Calculated properties

Calculations on ZrRhGa (space group P6̄2m) with PET-OMat-S (machine-learned potential) yield an average volume per atom of 17.2 A^3/atom.
Calculations on Y₂ScIn₂ (space group P4/mbm) with PET-MAD-S 1.6 (machine-learned potential) yield an average volume per atom of 27.3 A^3/atom.
Calculations on YHfSb (space group P4/nmm) with DFT (PBEsol) yield an average volume per atom of 24.2 A^3/atom.
With SG4, we obtain for Zn₂Al₃InSi₂N₈ (space group C2) an average volume per atom of 10.8 A^3/atom.
With LAK, we obtain for strontium yttrate (space group Fd3̄m) an average volume per atom of 17.1 A^3/atom. Experiment gives SrY2O4 (Pnma) a volume of 14.58 Å³/atom (diffraction).
Calculations on B₈C₄Se₃S (space group C2) with hybrid DFT (HSE06) yield an average volume per atom of 9.5 A^3/atom.
Calculations on ScInZnSe₃ (space group P2₁/m) with DFT (r2SCAN) yield an average volume per atom of 25.9 A^3/atom.
Calculations on La₃CSb (space group Pm3̄m) with r2SCAN+SOC yield an average volume per atom of 27.9 A^3/atom.
With r2SCAN+rVV10, we obtain for Bi6Sb4SeS (space group C2/m) an average volume per atom of 29.9 A^3/atom.
With DFT (PBEsol), we obtain for Ti5TaSb2 (space group P-4m2) an average volume per atom of 17.2 A^3/atom.
With DFT (PBEsol), we obtain for NaH₃ZnO₃ (space group P4₂bc) an average volume per atom of 9.4 A^3/atom.
With DFT (r2SCAN), we obtain for Co4PtNi4 (space group I4/mmm) an average volume per atom of 11.2 A^3/atom.